Computed values

formula  space group  case  method  remark  result  lab value
TiWN₂  #166  P = 6 GPa  LDA  -  density of states within about 0.2 eV of the Fermi level 0.494 states/eV per atom; mean Fermi velocity 6.436 10⁵ m/s  -
Nowotny–Juza LiZnP  -  -2% equibiaxial strain in (001)  PBEsol  -  static dielectric constant 14.5  unstrained LiZnP (zincblende, F-43m): static permittivity = 9.6
SbAlP₂  #115  -  MACE-MPA-0 (machine-learned potential)  doubtful: the cell is unstable against strain in DFT  elastic constant C11 80.62 GPa; elastic constant C12 31.08 GPa; elastic constant C13 50.51 GPa; elastic constant C33 99.72 GPa; elastic constant C44 -10.83 GPa  -
PbMg₅S₃Se₃  #8  P = 2 GPa  HSE06@PBE  -  computed band gap 2.87 eV  -
Mo4CoNi  R-3m  at 6 GPa  PBE  -  lattice constant a 4.356 Å; lattice constant c 16.48 Å; density 9.226 g/cm³; mean distance to the nearest neighbour 2.298 Å; shortest distance from Mo to its first shell of neighbours 2.272 Å; longest distance from Mo to its first shell of neighbours 2.687 Å  -
FePtNi₂  #10  +0.75% equibiaxial strain in (010)  PBEsol  -  lattice constant a 5.182 Å; lattice constant b 3.590 Å; lattice constant c 8.138 Å; density 12.70 g/cm³; mean distance to the nearest neighbour 2.486 Å; shortest distance from Ni to its first shell of neighbours 2.438 Å  -
SrScIr₄  #216  -  PBE  doubtful: it includes the strain energy of another functional's geometry  formation energy -0.38 eV per atom  -
PtZnSn8  C222  on the lattice of NiZnSn8  PBE  -  density of states within about 0.2 eV of the Fermi level 0.458 states/eV per atom  -
ordered Sn₀.₅Si₀.₁₂₅Ge₀.₃₇₅  #156  -  PBEsol  -  computed band gap 0.00 eV  -
PdCo  #166  -1.5% equibiaxial strain in (0001)  AM05  not the ground state  density of states within about 0.4 eV of the Fermi level 1.470 states/eV per atom; largest spin moment on one atom 1.910 μB  unstrained PdCo (phase not stated): ordered moment = 1.97 μB (for Co, neutron diffraction)
Sc3AlN4  P4/mmm  +2.4% uniaxial strain along [110], other dimensions held  PET-OMAD-S+D3(BJ) (machine-learned potential)  without LO-TO splitting  highest zone-center phonon 772 cm⁻¹  -
ordered WS₁.₅Se₀.₅  #156  -  HSE06@PBE  -  computed smallest direct gap 1.702 eV  -
ordered Ta₀.₅Nb₀.₅P  #44  -  PBE  -  density of states within about 0.2 eV of the Fermi level 0.181 states/eV per atom; mean Fermi velocity 3.600 10⁵ m/s  -
Co₃NiSi₈  #12  -  PBEsol  -  shortest distance from Ni to its first shell of neighbours 2.321 Å; longest distance from Ni to its first shell of neighbours 2.335 Å  -
Li2MnNb3O8  R3m  -  r2SCAN  -  largest spin moment on one atom 4.194 μB  -
rock-salt SrO  -  -  GW (G0W0@PBEsol)  -  computed band gap 5.04 eV  band gap = 5.7 eV